## InAlAsP (P3m1, #156)
DFT-LDA results
average volume per atom: 24 Å^3/atom

## Sc₃V₃Tl₂C₂ (P-4m2, #115), biaxially strained by +1% in the (110) plane
GGA-PBE results
average volume per atom: 16 Å^3/atom

## InHgO (Cmme)
GGA-PBE results
average volume per atom: 24 Å^3/atom

## TaVH (Cm), -2% biaxial strain in the (001) plane
optB88-vdW results
average volume per atom: 11 Å^3/atom

## TiSnS₃Se (P3m1, #156), biaxially strained by -3% in the (0001) plane
PBE+D3(BJ) results
average volume per atom: 20 Å^3/atom

## BaAl₂HfO₆ (P4/mmm, #123), at a pressure of 1.5 GPa
PET-OMat-S (machine-learned potential) results
average volume per atom: 11 Å^3/atom

## GaC (P6₃/mmc, #194)
GGA-PBE results
remark: doubtful
average volume per atom: 13 Å^3/atom

## cubic HfO2 (Fm-3m), at 12 GPa
SevenNet-0 (machine-learned potential) results
average volume per atom: 10 Å^3/atom
observed: HfO2 (Fm-3m) at ambient pressure: volume 11.15 Å³/atom (diffraction)

## Sn2CdSeTe2 (P3m1)
PET-OMat-S (machine-learned potential) results
average volume per atom: 30 Å^3/atom

## Mg₆CdFeO₈ (P4/mmm, #123), biaxially strained by +0.5% in the (001) plane
PET-OMat-S (machine-learned potential) results
average volume per atom: 11 Å^3/atom

## GeSc2Sb2Te7 (P-3m1)
rev-vdW-DF2 results
average volume per atom: 31 Å^3/atom

## Al₂PBi (R-3m, #166), biaxially strained by +1.2% in the (0001) plane
PET-MAD-S 1.6 (machine-learned potential) results
average volume per atom: 21 Å^3/atom